DFT (PBE) run on Be4Se3S (space group P-43m, no. 215), Br-on-S substitution, 1 in 4 finished: lattice constant a = 5.136 Å, mean distance from the doped site to its 4 nearest neighbours = 2.487 Å, change in volume per atom = 1.874 %
PBE+D3(BJ) run on AlOCl (space group Pmmn, no. 59), P-on-O substitution, 1 in 8 finished: lattice constant a = 3.143 Å, lattice constant b = 3.853 Å, lattice constant c = 7.795 Å, mean distance from the doped site to its 4 nearest neighbours = 2.397 Å, change in volume per atom = 5.404 %
DFT (PBEsol) run on PdZnAl, (110) film, about 8 Å thick finished: lattice constant a = 4.147 Å, lattice constant b = 5.864 Å, mean distance to the nearest neighbour = 2.489 Å, height between the outermost atoms = 7.209 Å
DFT (PBEsol) run on WO3 (space group R-3m, no. 166) finished: lattice constant a = 5.386 Å, lattice constant c = 6.595 Å, density = 6.970 g/cm³, mean distance to the nearest neighbour = 1.904 Å, mean distance from W to its 6 nearest neighbours = 1.904 Å [lab value: WO3 (P21/c): density 7.16 g/cm³ (crystalline, approximate)]
DFT (PBEsol) run on RbAgHfTe3 (space group P21/m, no. 11) finished: lattice constant a = 9.032 Å, lattice constant b = 4.166 Å, lattice constant c = 10.80 Å, density = 6.677 g/cm³, mean distance to the nearest neighbour = 2.933 Å, β of the conventional cell = 112.5 ° [lab value: a = 8.953, b = 4.196, c = 10.817 Å (diffraction structure determination, on the paper's own axes)]
DFT (PBE) run on Mg2Zn4SSe5 (space group P3m1) finished: lattice constant a = 4.071 Å, lattice constant c = 20.12 Å, density = 4.238 g/cm³, mean distance to the nearest neighbour = 2.476 Å, mean distance from Zn to its 4 nearest neighbours = 2.475 Å
r2SCAN meta-GGA run on B1 TiC finished: lattice constant a = 4.333 Å [lab value: a = 4.328 Å (face-centred cubic)]
DFT (PBEsol) run on Li6CdTl5 (space group P3m1, no. 156), Al-on-Li substitution (site 6 of 6), 4.17% Al finished: lattice constant a = 4.773 Å, lattice constant c = 12.31 Å, mean distance from the doped site to its 8 nearest neighbours = 2.939 Å, change in volume per atom = 0.446 %